DFT results

compound  symmetry  functional  remark  atomic volume [Å³/atom]  measured
Sn  Fm-3m  GGA-PBEsol  doubtful: the k-mesh, or the interpolation on it, may be too coarse  26  Sn (I41/amd): volume 27.05 Å³/atom (diffraction)